(110) cubic RuRhZnSn surface in F-43m, #216, 6.5-Å-thick slab / r2SCAN meta-GGA / work function Φ 4.6 eV
hexagonal BaFeO3, neutral missing Ba atom (v_Ba) (site 2 of 2), 30-atom supercell, referenced to the pure elements / r2SCAN meta-GGA (remark: doubtful) / formation enthalpy 8.0 eV
(010) monoclinic Cs2Pb2STe2 surface in C2/m, #12, 13.1-Å-thick slab / GAM / ionization potential 3.1 eV
(110) tetragonal Ta3Mo2 surface in I4/mmm, #139, 9.1-Å-thick slab / HSE06 hybrid DFT / calculated bandgap energy 0.0 eV
(110) tetragonal ScNi2Zn surface in P4/mmm, #123, 6.6-Å-thick slab / DFT-LDA (remark: doubtful) / electronic density of states near the Fermi level (within about 0.2 eV) 0.408 states/eV per atom
(110) tetragonal Hf5Ru4Ni surface in P4/mmm, #123, 9.0-Å-thick slab / mTASK / work function Φ 3.9 eV
Sr2Au3ZnGa4 in P-4m2, neutral Sr vacancy, 40-atom cell, from the pure elements / TM (remark: doubtful: it includes the strain energy of another functional's geometry) / formation enthalpy 3.9 eV
scheelite-type YVO4 / HSEsol / calculated largest energy gap near the Fermi level 4.493 eV / calculated electronic gap between occupied and empty levels 4.493 eV [measured: YVO4 (zircon, I41/amd): band gap = 3.8 eV (single crystal, optical absorption and reflectance)]
rhombohedral ScPO3 in R3m, #160 / r2SCAN meta-GGA / compression modulus 95 GPa
monoclinic Au2Ag8In in C2/m, #12 / TM / electronic density of states near the Fermi level (within about 0.4 eV) 0.274 states/eV per atom
hexagonal PdCu2Sn2 in P-6m2, #187 / r²SCAN+SOC / mean atomic volume 18 Å^3/atom
Ta3WTi2C6 in P-1, neutral Ti vacancy, 24-atom cell, from the pure elements / HSE06 hybrid DFT (remark: doubtful: it includes the strain energy of another functional's geometry) / formation enthalpy 6.2 eV